First-principles data

We ran r2SCAN on W3ReMn8 [P3m1] and found that its volume is 12.0 Å³/atom.
When Fe$_3$Cu$_4$ [R3] is calculated with HSE06, the density of states within about 0.2 eV of the Fermi level is 0.285 states/eV per atom, the spin polarisation near the Fermi level is -26.98 % and the largest spin moment on one atom is 3.118 μB.
When Ti$_3$CrC$_4$ [Cmmm] is calculated with OFR2, the density of states within about 0.2 eV of the Fermi level is 0.306 states/eV per atom, the spin polarisation near the Fermi level is 45.16 % and the largest spin moment on one atom is 1.747 μB.
When Hf$_2$Cu$_2$GeSiSb$_2$ [P$\bar{4}$m2] is calculated with HSE06, the computed band gap is 0.00 eV.
When CuGaSiTe$_4$ [I$\bar{4}$] is calculated with MACE-MPA-0 (machine-learned potential), the bulk modulus is 32 GPa.
We ran r2SCAN on PdAu$_6$In$_2$ [C2/m] and found that its lattice constant a is 9.676 Å, its lattice constant b is 4.154 Å, its lattice constant c is 8.672 Å, its density is 15.61 g/cm³, its mean distance to the nearest neighbour is 2.860 Å and its β of the conventional cell is 112.2 °.
We ran PBEsol on Hf$_2$RhHg$_3$ [P4mm] and found that its density of states within about 0.2 eV of the Fermi level is 0.580 states/eV per atom.
When titanium ditelluride [Pa$\bar{3}$] is calculated with r2SCAN, the net magnetic moment is 0.66 μB/atom.
We ran r2SCAN on Ta2NbMo3 [R-3m] (on the lattice of Hf2NbMo3) and found that its mean distance to the nearest neighbour is 2.834 Å and its mean distance from the Ta site to its 16 nearest neighbours is 3.190 Å.
We ran HSE06+D3 on monosilane [I$\bar{4}$3m] and found that its computed smallest direct gap is 8.345 eV, its elastic constant C11 is 3.20 GPa, its elastic constant C12 is 3.34 GPa and its elastic constant C44 is 3.71 GPa.
We ran HSE06 on MoFeIr2 [P4/mmm] (-2.4% uniaxial strain along [001]) and found that its density of states within about 0.2 eV of the Fermi level is 0.427 states/eV per atom, its mean Fermi velocity is 4.963 10⁵ m/s, its energy relative to the unstrained cell is 11.82 meV/atom and its uniaxial stress, positive in tension is -11.36 GPa.
When PrMo$_2$Si$_2$C [P4/mmm] (under biaxial strain of -1.5% in the (001) plane) is calculated with r2SCAN, the lattice constant a is 4.161 Å, the lattice constant c is 5.495 Å, the density is 7.000 g/cm³, the mean distance to the nearest neighbour is 2.303 Å, the shortest distance from Mo to its first shell of neighbours is 2.080 Å and the longest distance from Mo to its first shell of neighbours is 2.080 Å. Measurements on unstrained PrMo2Si2C (P4/mmm) find a = 4.214, c = 5.409 Å (295 K, diffraction).
When SrAu$_2$GeTe$_4$ [I222] is calculated with SevenNet-l3i5 (machine-learned potential) (remark: doubtful: it relaxed to a cell whose proportions differ from the given one's by over 8%), the bulk modulus is 21 GPa.
When BeZn$_3$Se$_4$ [P$\bar{4}$3m] (+3% [001] uniaxial strain) is calculated with PBEsol, the volume is 21.1 Å³/atom.
We ran LDA on YUBi$_2$ [P4/mmm] and found that its lowest optical phonon at the zone centre (negative if imaginary) is 47.37 cm⁻¹.
When Co$_6$Ni$_2$SiGe$_3$ [P3m1] is calculated with r2SCAN, the computed band gap is 0.00 eV.
When HfFePd$_6$ [P4/mmm] (-2.4% biaxial strain in (001), no Poisson relaxation) is calculated with r²SCAN+rVV10, the net magnetic moment is 0.56 μB/atom.
We ran PET-OMAD-S (machine-learned potential) on HfRuGe [P$\bar{6}$m2] and found that its lowest optical phonon at the zone centre (negative if imaginary) is 90.79 cm⁻¹.
We ran PBEsol on MgCd$_4$S$_4$Te [R3m] (+2.4% [0001] uniaxial strain) and found that its energy relative to the unstrained cell is 2.813 meV/atom and its uniaxial stress, positive in tension is 1.490 GPa.
When Cd$_2$Pb$_3$SnS$_6$ [P3m1] is calculated with LDA (remark: doubtful: it includes the strain energy of another functional's geometry), the formation energy is -0.72 eV/atom.
We ran HSE06+D3 on C$_6$H$_{12}$N$_2$O$_8$ [P$\bar{1}$] (at 4 GPa) (remark: doubtful) and found that its mean electron effective mass is 3.60 m_e.
We ran PET-MAD-S 1.6+D3(BJ) (machine-learned potential) on La$_4$SiGeBr$_4$ [P2/m] (+3.6% shear deformation between [100] and [010]) and found that its energy relative to the unstrained cell is 3.104 meV/atom and its shear stress is 0.843 GPa.
We ran PBEsol on KMoOsO6 [P-31m] and found that its computed band gap is 0.00 eV.
When CsK$_2$AsO$_4$ [I$\bar{4}$2m] (-1% [110] uniaxial strain) is calculated with HSE06, the mean electron effective mass is 0.43 m_e.